{"compound": "ScNaF4", "space_group": "R-3m", "system": "+1.6% uniaxial strain along [0001]", "method": "GGA-PBE", "calculated smallest valence-to-conduction band gap at the same k-point [eV]": 6.105}
{"compound": "InPS4", "space_group": "#82", "system": "under biaxial strain of +2% in the (001) plane", "method": "RPBE+D3(BJ)", "calculated smallest valence-to-conduction band gap at the same k-point [eV]": 2.474, "measured": "unstrained InPS4 (I-4): band gap 3.44 eV"}